Calculations on tetragonal Ga3Zr8Si5Te8 [P-4m2] with PBEsol yield a bulk modulus of 102 GPa.
With PBEsol, we obtain for orthorhombic LaYO2 [Pnma] a mean surface energy of the equilibrium shape of 0.83 J/m², a share of the equilibrium shape on its main form of face of 30 %, a flatness of the equilibrium shape of 1.06, an elongation of the equilibrium shape of 1.02, a sphericity of the equilibrium shape of 0.93 and a formation energy of a 5 nm particle of -2.745 eV per atom.
Calculations on Ta2WTe [P4/nmm] with r²SCAN+rVV10 yield an energy of formation of -0.14 eV/atom.
Calculations on orthorhombic Sr2HfTe4 [Pbam] with r²SCAN+rVV10 yield a theoretical least direct gap of 0.66 eV.
With r2SCAN, we obtain for hexagonal BaGa4O7 [P63/m] a volume of 12.8 Å³/atom.
With r2SCAN, we obtain for tetragonal W5Si3 [P4/nmm] a shear modulus of 180 GPa and a Young's modulus of 442 GPa.
Calculations on tetragonal Ba3V2O7 [I4/mmm] with r²SCAN+U yield a theoretical band gap of 0.72 eV.
Calculations on interstitial Li in Mg2Sn3Se8 [P213] with r²SCAN+rVV10 (remark: may include the filling of a band) yield a binding energy of one added Li atom of 2.05 eV and a voltage for one added Li atom of 2.05 V.
With r²SCAN+rVV10, we obtain for triclinic CuV3O8 [P-1] a density of 3.93 g/cm³, an energy above competing phases of 40 meV/atom and a cohesive energy of 5.73 eV/atom.
Calculations on the (211) surface of antiperovskite La3AlN [Pm-3m] with r2SCAN yield a surface energy of 1.02 J/m2.
Calculations on a (0 0 1) slab of monoclinic CsMgAlTe3 [C2/c] with r²SCAN+rVV10 yield an ionization energy of 4.81 eV.
Calculations on a (11-20) slab of rhombohedral Ba3In(BO3)3 [R-3] with r2SCAN yield an ionization energy of 3.48 eV.
With r²SCAN+rVV10, we obtain for a (0 0 1) slab of monoclinic Ga3Te2Se [Cm] a surface energy of 0.12 J/m2.
Calculations on HfC [P63/mmc] with r2SCAN yield a volume of 12.5 Å³/atom.
With r2SCAN, we obtain for monoclinic Cs2Mg5B4N8 [C2/c] a volume of 16.6 Å³/atom.
Calculations on zeta-V2O5 [C2/m] with r²SCAN+D4 yield a volume of 12.3 Å³/atom. Measurements on V2O5 (Pmmn) find a volume of 12.80 Å³/atom (292 K, diffraction).
Calculations on LiCd2AlSiP4 [C2] with r2SCAN yield a theoretical band gap of 1.68 eV.
Calculations on Co2Zn2N [P4/mmm] with r2SCAN yield a shear modulus of 62 GPa and a Young's modulus of 165 GPa.
Calculations on triclinic Li4Mg2GeSi3Te4S8 [P1] with r2SCAN yield a net moment of 0.00 μB/atom.
With r2SCAN, we obtain for orthorhombic La2MgTeSe3 [Pnma] a bulk modulus of 32 GPa.
With r2SCAN, we obtain for tetragonal ScHfSi [P4/nmm] a bulk modulus of 103 GPa.
Calculations on Rb2CuMgAlTe4 [C222] with r²SCAN+rVV10 yield a net moment of 0.00 μB/atom.
With r²SCAN+rVV10, we obtain for rhombohedral BeGaPSe [R3m] an energy of formation of -0.68 eV/atom.
Calculations on ZnSc3Ga5TiO15 [C2/m] with r2SCAN yield a net moment of 0.00 μB/atom.
With HSE06, we obtain for orthorhombic Ra2Ba2O(O2)3 [Pmma] a theoretical least direct gap of 3.33 eV and a density of 6.82 g/cm³.
Calculations on triclinic CsSiTe2 [P1] with r2SCAN yield a shear modulus of 2.4 GPa and a Young's modulus of 6.3 GPa.
With HSE06+D3, we obtain for triclinic GaClF2 [P-1] an energy of formation of -2.27 eV/atom.
Calculations on a (0001) slab of rhombohedral Zr3N4 [R-3m] with PBEsol yield a surface energy of 0.93 J/m2.
Calculations on tetragonal LaMg2TaO6 [P42/n] with r2SCAN yield a net moment of 0.00 μB/atom.
With HSE06, we obtain for BeInAl2AsSe4 [P1] a theoretical band gap of 2.93 eV.
Calculations on trigonal CsPd15S2 [P-3] with r2SCAN yield a theoretical band gap of 0.00 eV.
Calculations on a (1 1 1) slab of orthorhombic YGe3 [Cmcm] with LDA yield a surface energy of 1.18 J/m2.